{"formula": "monoclinic CdHg2ZnS4", "sg": "Cm", "case": "-0.5% [100] uniaxial strain", "xc": "PET-OMat-S (machine-learned potential)", "energy relative to the unstrained cell [meV/atom]": 0.138, "uniaxial stress, positive in tension [GPa]": -0.356}
{"formula": "rhombohedral Ti2CAs", "sg": "R-3m", "xc": "LDA", "energy of formation [eV/atom]": -0.93}
{"formula": "NiZn3", "sg": "I4/mmm", "xc": "r²SCAN", "density [g/cm³]": 8.416, "mean distance to the nearest neighbour [Å]": 2.550, "lattice constant a [Å]": 3.607, "lattice constant c [Å]": 7.731, "mean distance from the Zn site to its 12 nearest neighbours [Å]": 2.612}
{"formula": "hexagonal SrAg5", "sg": "P6/mmm", "case": "(11-20) in-plane biaxial strain of +3%", "xc": "r²SCAN", "strain normal to the (11-20) plane [%]": -2.827}
{"formula": "LiNbO3-type ZnTiO3", "case": "-1.6% [1-100] uniaxial strain", "xc": "LDA", "calculated smallest direct gap [eV]": 2.789, "experiment": "unstrained ZnTiO3 (R-3): band gap = 3.1 eV"}
{"formula": "Sc4AlN5", "sg": "I4/m", "xc": "r²SCAN", "calculated band gap [eV]": 0.68}
{"formula": "hexagonal WMoSe4", "sg": "P-6m2", "xc": "DSH", "calculated band gap [eV]": 1.48, "experiment": "Mo0.5W0.5Se2 (monolayer, P63/mmc): optical gap = 1.65 eV (monolayer, 12 K, photoluminescence)"}
{"formula": "Au2InSnBiSb", "sg": "P-4m2", "xc": "PBEsol", "volume [Å³/atom]": 25.5}
{"formula": "CsCl-type RhAl", "xc": "HSE06", "calculated band gap [eV]": 0.00}
{"formula": "orthorhombic Fr2AgBiBr3Cl3", "sg": "Fmm2", "xc": "r²SCAN+D3(BJ)-ATM", "remark": "doubtful: the cell and its end members may not have kept one structure", "energy of mixing from Fr2AgBiCl6 and Fr2AgBiBr6 in the Fm-3m structure [meV/atom]": 4.769}
{"formula": "tetragonal HfTi2InC", "sg": "P4/mmm", "xc": "r²SCAN", "lowest optical phonon at the zone centre (negative if imaginary) [cm⁻¹]": 122.3}
{"formula": "trigonal Al3AsSb2", "sg": "P3m1", "xc": "LDA", "mean electron mass [m_e]": 0.11}
{"formula": "tetragonal CoGa2", "sg": "P4/mmm", "xc": "r²SCAN+rVV10", "volume [Å³/atom]": 14.5}
{"formula": "Hg2SeTe", "sg": "R3m", "case": "+3% biaxial strain in the (11-20) plane", "xc": "r²SCAN", "lowest optical phonon at the zone centre (negative if imaginary) [cm⁻¹]": 18.55}
{"formula": "CsK2RbAu2P2", "sg": "Pm", "xc": "r²SCAN", "lowest optical phonon at the zone centre (negative if imaginary) [cm⁻¹]": 39.36}
{"formula": "theta-MnN", "xc": "AM05", "net moment [μB/atom]": 0.00}